First-principles data

Task: estimate the r²SCAN+U result for MgMnGa2O6 (No. 146).
Answer: E_form -2.26 eV/atom

Q: What does r²SCAN+rVV10 give for ordered HgGeAs1.5P0.5 (No. 5)?
A: The K_0 is 67 GPa.

Q: What does r2SCAN meta-GGA give for SrLa2Co (No. 160)?
A: The net magnetization is 0.09 Bohr magnetons per atom.

Task: estimate the r²SCAN+rVV10 result for Mn2CrS6 (No. 12).
Answer: E_form -0.79 eV/atom

Task: estimate the r²SCAN+rVV10 result for Yb2Te5O13 (No. 2).
Answer: largest sphere-integrated spin magnetic moment 0.94 Bohr magnetons

Task: estimate the HSE06 hybrid DFT result for Sr3Ga8Ti3O20 (No. 2).
Answer: calculated band gap 1.62 eV

Q: What does r2SCAN meta-GGA give for Cu3Au5 (Cmmm)?
A: The absorption cross section per unit volume of a small sphere in water from 400 to 700 nm is 29 μm²/μm³ and the absorption cross section per unit volume of a small sphere in water from 700 to 1350 nm is 1.5 μm²/μm³.

Task: estimate the r²SCAN+rVV10 result for C9H16Cl2NO8Pr (No. 2).
Answer: K_0 22 GPa

Task: estimate the r2SCAN meta-GGA result for YIr2Sn2 (No. 129).
Answer: ρλ figure of merit along the worst transport axis 37.6 ×10⁻¹⁶ Ω m²

Task: estimate the r²SCAN+U+rVV10 result for RbNa2MnBr6 (No. 1).
Answer: electron effective mass m* along a direction tilted 18° from the reciprocal axis a* 0.96 m0, electron mass 23° off the [11−1] direction 1.2 m0 and electron effective mass at 2° from the c axis 2.6 m0

Task: estimate the r2SCAN meta-GGA result for Sc2Ni3Al (No. 194).
Answer: unscreened Drude plasma frequency ħω_p 3.60 eV, minimum unscreened plasma energy over polarizations 3.06 eV, lowest plasmon energy ħω_pl 14.17 eV, −ε_1/ε_2 at 633 nm 0.27, solar absorptance α_s (opaque) 38 % and T_lum (film thickness 10 nm) 23 %

Q: What does r2SCAN meta-GGA give for ErPtSi (No. 62)?
A: The elastic modulus c44 is 93.9 GPa, the elastic modulus c55 is 76.8 GPa and the elastic modulus c66 is 56.2 GPa.

Q: What does r²SCAN+U give for PbAc2NiO6 (C2/m)?
A: The largest sphere-integrated spin magnetic moment is 1.67 Bohr magnetons.

Task: estimate the r²SCAN+rVV10 result for BiIn3S4 (No. 9).
Answer: energy separation ΔE to the next valence band 0.06 eV

Q: What does r2SCAN meta-GGA give for Zr6VZn5 (No. 65)?
A: The Zr 4d partial density of states at the Fermi level per eV per Zr atom is 0.72, the V 3d partial density of states at the Fermi level per eV per V atom is 0.73 and the Zn 3d partial density of states at the Fermi level per eV per Zn atom is 0.010.

As measured, RbCuZrS3 (Cmcm) has a band gap of 1.44 eV (diffuse reflectance).
Task: estimate the r²SCAN+SOC result for RbCuZrS3 (No. 63).
Answer: E_g (r2SCAN+SOC) 0.84 eV